DFT results

We ran DFT-PBEsol on the (001) surface of lithium barium tantalum nitride Li3Ba2TaN4 [C2/c] (4.8 Å thick) and found that its theoretical smallest valence-to-conduction band gap at the same k-point is 1.378 eV.

We ran evGW0@r2SCAN on a sheet of SbSeCl [P63mc] (3 layers) (remark: doubtful) and found that its theoretical smallest valence-to-conduction band gap at the same k-point is 1.203 eV.

When a (010)-oriented In4GaPSb4 surface [Cm] (6.7 Å thick) is calculated with HISS, the theoretical smallest valence-to-conduction band gap at the same k-point is 1.215 eV.

When the (110) surface of ZnCN2 [I-42d] (15.5 Å film) is calculated with DFT-HSE06, the theoretical smallest valence-to-conduction band gap at the same k-point is 4.772 eV.

When CsClF2 [Pnnm] is calculated with DFT-HSE06, the theoretical smallest valence-to-conduction band gap at the same k-point is 5.998 eV.

When the (110) surface of Ti2RuNiSb2 [I-42d] (8.5 Å film) is calculated with DFT-PBEsol (remark: doubtful: the gap is so narrow that the bands may be crossed or inverted), the theoretical smallest valence-to-conduction band gap at the same k-point is 0.116 eV.

When MgH2OCl2 [Pnma] is calculated with N12-SX, the theoretical smallest valence-to-conduction band gap at the same k-point is 7.059 eV.

We ran HISS on the (001) surface of K2NiF4-type Ca2SiO4 [I4/mmm] (5.8 Å film) and found that its theoretical smallest valence-to-conduction band gap at the same k-point is 4.985 eV.

When a (100)-oriented InSbSe3 surface [Pnma] (10.1 Å thick) is calculated with PBEsol+D3(BJ), the theoretical smallest valence-to-conduction band gap at the same k-point is 0.958 eV. Experiment gives bulk InSbSe3 (Pnma) a band gap of 0.92 eV (optical measurement).

We ran TASK on the (110) surface of beryllium zinc sulfide BeZnS2 [Pmn21] (9.7 Å thick) and found that its theoretical smallest valence-to-conduction band gap at the same k-point is 3.395 eV.

We ran DFT-HSE06 on the (11-20) surface of SrAl2As2 [P63/mmc] (8.0 Å film) and found that its theoretical smallest valence-to-conduction band gap at the same k-point is 1.162 eV.

We ran mBEEF on a 2D form of Re2SSeTe2 [P-1] (3 monolayers) and found that its theoretical smallest valence-to-conduction band gap at the same k-point is 1.104 eV.

When PtSnS [Pca21] is calculated with DFT-HSE06, the theoretical smallest valence-to-conduction band gap at the same k-point is 1.244 eV.

When the (11-20) surface of calcium lanthanum bismuth oxide Ca2LaBiO6 [R-3] (6.0 Å thick) is calculated with r2SCAN+D3(BJ)-ATM, the theoretical smallest valence-to-conduction band gap at the same k-point is 1.867 eV.

When germanium monophosphide [R3m] is calculated with HSE12 (remark: doubtful), the theoretical smallest valence-to-conduction band gap at the same k-point is 1.986 eV. Measurements on GeP (C2/m) find a band gap of 0.9 eV.

We ran HSE06+D3 on a sheet of MgTe [R-3m] (4 layers) and found that its theoretical smallest valence-to-conduction band gap at the same k-point is 3.247 eV. When bulk MgTe (zincblende, F-43m) is measured, the band gap is 3.4 eV (direct, low temperature).

We ran DFT-PBEsol on a (11-20)-oriented intermetallic GaAlBi2 surface [R3m] (11.2 Å thick) (remark: doubtful: the gap is so narrow that the bands may be crossed or inverted) and found that its theoretical smallest valence-to-conduction band gap at the same k-point is 0.095 eV.

We ran DFT (LDA) on a (11-20)-oriented Ba4N2HBr surface [R-3m] (8.0 Å thick) and found that its theoretical smallest valence-to-conduction band gap at the same k-point is 1.451 eV.

We ran HSE03 on a (11-20)-oriented GaAl2BP4 surface [P3m1] (5.5 Å thick) and found that its theoretical smallest valence-to-conduction band gap at the same k-point is 0.945 eV.

When a (100)-oriented CuIn2PSe2 surface [I-4m2] (8.2 Å thick) is calculated with HSE12, the theoretical smallest valence-to-conduction band gap at the same k-point is 1.155 eV.

When a (010)-oriented YNbN2O surface [Pmc21] (12.3 Å thick) is calculated with HISS, the theoretical smallest valence-to-conduction band gap at the same k-point is 3.747 eV.

When HfSeTe [C2/m] is calculated with r2SCAN+D3(BJ) (remark: doubtful: the gap is so narrow that the bands may be crossed or inverted), the theoretical smallest valence-to-conduction band gap at the same k-point is 0.332 eV.

We ran HISS on the (100) surface of TlSe-type InGaTe2 [I4/mcm] (12.4 Å film) and found that its theoretical smallest valence-to-conduction band gap at the same k-point is 0.662 eV.

When monoclinic sodium metathioantimonite [C2/c] is calculated with DFT-r2SCAN, the theoretical smallest valence-to-conduction band gap at the same k-point is 1.233 eV. In the lab, NaSbS2 (alloy, Fm-3m) shows a smallest direct gap of 2.0 eV (film, optical absorption).

We ran DFT-HSE06 on the (10-10) surface of calcium lead telluride CaPb2Te3 [P-3m1] (11.8 Å thick) and found that its theoretical smallest valence-to-conduction band gap at the same k-point is 1.419 eV.

When a 2D form of Ge2SeTe [Pmc21] (2 monolayers) is calculated with GW (G₀W₀@r2SCAN) (remark: doubtful: the cells may differ in a second way, such as a distortion that only some of them made, so their differences needn't come from the stated change), the theoretical smallest valence-to-conduction band gap at the same k-point is 0.960 eV.

We ran DFT-HSE06 on NaBTiO4 [I-4] and found that its theoretical smallest valence-to-conduction band gap at the same k-point is 6.031 eV.

We ran DFT-HSE06 on a (010)-oriented dipotassium pentaselenide surface [C2/m] (12.4 Å thick) and found that its theoretical smallest valence-to-conduction band gap at the same k-point is 1.586 eV.

When the (100) surface of cesium sodium tantalum sulfide CsNa2TaS4 [I-42m] (14.4 Å thick) is calculated with TM, the theoretical smallest valence-to-conduction band gap at the same k-point is 2.453 eV.

When a (001)-oriented K2MgGeSe4 surface [I-42m] (10.0 Å thick) is calculated with DFT-HSE06, the theoretical smallest valence-to-conduction band gap at the same k-point is 1.187 eV.

We ran DFT-HSE06 on the (11-20) surface of magnesium mercury zinc sulfide MgHg2ZnS4 [R3m] (6.0 Å thick) and found that its theoretical smallest valence-to-conduction band gap at the same k-point is 2.644 eV.

When a (010) slab of scandium orthoaluminate (film thickness ~8 Å, plane indexed on the ordered lattice, Y replacing the outermost Sc atoms) is calculated with DFT-HSE06, the theoretical smallest valence-to-conduction band gap at the same k-point is 4.654 eV.